Crystal & Symmetry & Method & Result & measured \\
\hline
Pu$_{2}$BrCl$_{4}$ & R$\bar{3}$m & r²SCAN+U & bare intraband plasma frequency ħω_p 0.45 eV; smallest principal Drude plasma energy ħω_p 0.33 eV; lowest-energy plasmon 0.43 eV; onset of interband transitions 2.64 eV; extent of the optically clear region above the plasmon energy 2.21 eV; solar absorptivity of the opaque material 88 % & - \\
C$_{10}$H$_{11}$NO$_{3}$S & P$\bar{1}$ & r²SCAN+rVV10 & ΔH$_{f}$ -0.2 eV atom⁻¹ & - \\
TbNiIn2 & Cmcm & r2SCAN meta-GGA & main component V$_{zz}$ of the EFG tensor at Ni 2.88 ×10²¹ V/m²; asymmetry parameter η of the Ni EFG tensor 0.58; Ni quadrupolar coupling magnitude 11.3 MHz; highest pure quadrupole resonance frequency of nickel 5.94 MHz; main component V$_{zz}$ of the EFG tensor at In 9.15 ×10²¹ V/m²; asymmetry parameter η of the In EFG tensor 0.06 & - \\
MgMn$_{6}$Ge$_{6}$ & Immm & r2SCAN meta-GGA & net spin moment 0.0 μB/atom & MgMn6Ge6 (P6/mmm): saturation moment per atom = 0.9385 μB (polycrystal, in a saturating field, 5 K, magnetisation at 9 T) \\
LiCrGeS$_{3}$ & P2$_{1}$/m & r²SCAN+rVV10 & hole DOS mass m$_{dh}$ 2.6 m0; effective density of states in the valence band at room temperature 1.1e+20 cm⁻³; energy separation to the next valence band of the same spin 0.14 eV & - \\
Rb2AgF3 & C2/c & r2SCAN meta-GGA & electron effective mass at 9° from the normal to the bc plane 0.62 m0; electron effective mass along b 0.83 m0; electron effective mass at 9° from the c axis 0.91 m0 & - \\
K5NaF6 & C2/m & r2SCAN meta-GGA & hole effective mass at 11° from [10$\bar{1}$] 7.8 m0; hole effective mass at 11° from [101] 9.1 m0; m*$_{h}$,b 9.5 m0 & - \\
LaNi$_{3}$ & R$\bar{3}$m & r2SCAN meta-GGA & spectral width of the hyperbolic regime 0.00 eV; average interband contribution to Im(ε) in the 800–2500 nm range 48 & - \\